First-principles data

When Fe11 Mo3 Ti5 [P-6m2] is calculated with r2SCAN, the net spin moment is 0.00 μ_B/atom.
We ran r2SCAN on SrAg2As2O7 [C2] and found that its V/N is 14.8 Å3/atom.
When Fe1 Hf2 Nb1 [Imm2] is calculated with r2SCAN, the theoretical density is 11.34 g cm⁻³, the E_hull (compound itself excluded from the hull) is 55 meV/atom, the cohesive energy Ec is 6.00 eV/atom and the Fermi-level density of states is 0.69 per eV per atom.
We ran r2SCAN+rVV10 on Hf1 Ni1 Se4 [P2/m] (remark: the magnetic order is undecided) and found that its maximum local moment m_max is 0.23 μ_B, its saturation magnetisation μ_0M_s is 0.02 T, its magnitude of the spin polarization at the Fermi level is 42 % and its energy by which FM order is favored over the best competing order is 3.4 meV per magnetic atom.
When Cu1 O4 Y2 [Cmce] is calculated with HSE06, the net spin moment is 0.00 μ_B/atom.
When the (11-24) surface of HfZrO2 [P-6] is calculated with r2SCAN, the specific surface energy is 1.76 J m-2.
We ran r2SCAN on LuNiO3 [Pnma] and found that its maximum local moment m_max is 0.94 μ_B, its saturation magnetisation μ_0M_s is 0.23 T, its magnitude of the spin polarization at the Fermi level is 100 % and its energy by which FM order is favored over the best competing order is 31 meV per magnetic atom. As measured, LuNiO3 (Pnma) has an ordered moment of 1.4 μB (for Ni, the larger of two Ni sites' moments, at 2 K, by neutron diffraction, on a powder).
We ran r2SCAN on the (101) facet of Co2 Fe1 Ga4 [P4/mmm] and found that its specific surface energy is 1.54 J m-2.
We ran r2SCANh on Li1 Na1 S1 [P4/nmm] and found that its formation enthalpy is -1.42 eV/atom.
We ran r2SCAN on Ga1 La1 O3 [R-3] (spin-unpolarized) and found that its V/N is 13.2 Å3/atom. Measurements on Ga1 La1 O3 (Pnma) find a volume of 11.74 Å³/atom (diffraction).
When Al2 Au2 Zr1 [I4/mmm] is calculated with r2SCAN, the theoretical density is 10.19 g cm⁻³, the E_hull (compound itself excluded from the hull) is 149 meV/atom, the cohesive energy Ec is 4.39 eV/atom and the Fermi-level density of states is 0.35 per eV per atom.
When Cu1 Pt4 Sb3 [C2/m] is calculated with r2SCAN+rVV10, the V/N is 18.8 Å3/atom.